Computed values

BaCu2PI [I4mm] / PW91 / computed direct band gap 0.660 eV
ordered Hf0.5Zr0.5O2 [P-4m2] / DFT-PBE / computed direct band gap 4.454 eV
H4MgO2Cl2 [C2/m] / HSEsol / computed direct band gap 6.788 eV
cristobalite-type BPO4 [I-4], +1% uniaxial strain along [100], other dimensions held / GW (G₀W₀@PBEsol) / computed direct band gap 10.76 eV
ordered Rb3Ga0.5Al0.5O3 [Cm], under biaxial strain of -3.6% in the (001) plane, other dimensions fixed / HSE06@PBE / computed direct band gap 4.346 eV
anatase (TiO2), under biaxial strain of +3% in the (001) plane, other dimensions fixed / GW (G₀W₀@PBEsol) / computed direct band gap 3.795 eV; vs measured: unstrained TiO2 (anatase, I41/amd): smallest direct gap = 3.5 eV
beta-Mg2P2O7 [C2/m], -0.8% isotropic strain within the (001) plane / DFT-PBEsol / computed direct band gap 5.688 eV
AlBN2 [P-3m1] / DFT-HSE06 / computed direct band gap 3.446 eV
SrTiO3 [P4mm], at 20 GPa / GW (G₀W₀@LDA) / computed direct band gap 3.937 eV; vs measured: SrTiO3 (cubic perovskite, Pm-3m) at ambient pressure: smallest direct gap = 3.77 eV (single crystal, 300 K, spectroscopic ellipsometry)
ordered Ge1.5Si1.5N4 [R3] / HSE06@PBE / computed direct band gap 4.410 eV
InAl5N6 [P3m1], at 10 GPa / DFT-PBEsol / computed direct band gap 1.500 eV
InS, two-dimensional structure / DFT (LDA) / computed direct band gap 2.300 eV
ordered Ge0.25Si0.75 [P-4m2] / GW (G₀W₀@PBE) / computed direct band gap 1.114 eV
NaSH [Pbcm] / DFT-PBEsol / computed direct band gap 3.005 eV
ScOCl [P4/nmm] / DFT-HSE06 / computed direct band gap 5.978 eV
PbTiO3 [Amm2], lattice fixed to that of BaTiO3 / PBE0 / computed direct band gap 4.344 eV
Cd3ZnO4 [P-43m] / r²SCAN+D3(BJ) / computed direct band gap 0.169 eV; vs measured: Cd3ZnO4 (alloy, Fm-3m): optical gap = 2.8 eV
GaAsP2S6 [R3], lattice fixed to that of GaAsP2Se6 / vdW-DF-cx / computed direct band gap 1.062 eV
PbCdSeTe [R3m] / PBEsol0 / computed direct band gap 1.804 eV
YSc3Al3N7 [R3m], +3.6% isotropic strain within the (0001) plane / vdW-DF-cx / computed direct band gap 1.608 eV
ordered Mg0.5Zn0.5O [P4/mmm] / HSE06@PBE / computed direct band gap 4.221 eV; vs measured: Mg0.5Zn0.5O (alloy, P63mc): band gap = 4.5 eV (film)
ordered Hf0.75Ti0.25O2 [P-4m2] / SCAN / computed direct band gap 2.815 eV
CdV2O6 [C2/m] / PBE0 / computed direct band gap 4.804 eV
NaNbO3 [Pm-3m] / DFT-HSE06 / computed direct band gap 3.887 eV; vs measured: NaNbO3 (Pbcm): smallest direct gap = 4.45 eV (295 K, spectroscopic ellipsometry)